First-principles data

Crystal; Symmetry; System; Theory; Remark; Calculated band gap [eV]; experimental value
InSb3S6; -; sheet; DFT-r2SCAN; -; 1.1; -
InGaAlP3; Cm; +1% uniaxial strain along [010]; PBE+D3(BJ); -; 1.6; -
Ga3SeS2; C2/m; +1.6% biaxial strain in the (010) plane; DFT (LDA); -; 1.0; -
W2TeO9; Cmmm; -; HSE06@PBE; -; 2.8; -
Ga3P2As; P3m1; -; GLLB-SC; -; 2.1; -
TiPtSi; Pnma; -; DFT-r2SCAN; -; 0.0; -
insoluble anhydrite (CaSO4); -; +0.8% uniaxial strain along [100]; DFT-PBEsol; -; 6.0; -
SnS; Pnma; -; HSE06@PBE; doubtful: the k-points may have missed a band edge, or a crossing of bands; 1.0; band gap = 1.15 eV (orthorhombic layered, 80 K, optical absorption)
ZrTi3O8; Cm; +2.4% biaxial strain in the (100) plane, other dimensions held; r2SCAN+D3(BJ)-ATM; -; 3.1; -
AsGaSe2Te; R3m; -; r2SCAN+rVV10; -; 0.0; -
Ga5AlAs6; Cm; -0.5% biaxial strain in the (001) plane; HSE06@PBE; -; 1.4; -
Cu2ScAlO4; P-3m1; -; RPBE; -; 1.7; -
GeSnSSe; R3m; -; DFT-HSE06; -; 0.3; -
GaAl5P3As3; P3m1; -; WC; -; 1.2; -
Li2AgSn; Fm-3m; -; DFT-r2SCAN; -; 0.0; -
Cs2Ge2Br3I3; Pmmm; at 1.5 GPa; HSE06@PBE; -; 0.8; -
Ta5MoC6; C2/m; at 5 GPa; DFT-PBE; -; 0.0; -
CaMnFeP2; I-4m2; on the lattice of CaMnFeAs2; DFT-PBE; -; 0.0; -
GeS; Ibam; -; HSE03; doubtful: the step to a band edge, which was taken from another method's bands, may not hold here; 0.0; GeS (orthorhombic, Pnma): band gap = 1.8 eV
Y3C2Br; P-3m1; +0.75% biaxial strain in the (0001) plane; DFT-r2SCAN; -; 0.4; -
ScTaPd6; P4/mmm; +1.5% uniaxial strain along [001]; PW91; -; 0.0; -
LaScAl2O6; P2_1/c; -; r2SCAN+D3(BJ); -; 4.2; -
Pb4HgSe5; I4/mmm; -; DFT-PBEsol; -; 0.0; -
Ba2SnTiO6; P4/mmm; -; PBEsol0; -; 4.0; -
CdZnSiTe4; Aem2; -; GLLB-SC; -; 2.4; -
CsCl; F-43m; -; RPBE+D3; -; 4.4; CsCl (Pm-3m): band gap = 8.3 eV
TiSnSSe3; P3m1; -; r2SCAN+rVV10; -; 0.2; -
rhombohedral Bi; R-3m; +1.5% uniaxial strain along [1-100]; DFT-r2SCAN; -; 0.0; unstrained Bi (R-3m): smallest direct gap = 0.01 eV (semimetal, gap at L point, approximate)
In2Ga4Se3S3; -; sheet, +1.5% uniaxial strain along a shortest lattice vector; HSE06@PBE; -; 2.7; -
Cs2NaScI6; Fm-3m; -; GW (G0W0@PBE); -; 4.6; optical gap = 3.1 eV (powder, diffuse reflectance)
ScBN2; C2/m; -; rev-vdW-DF2; -; 0.0; -
TaSiCSn; Pmm2; -; revPBE; -; 0.0; -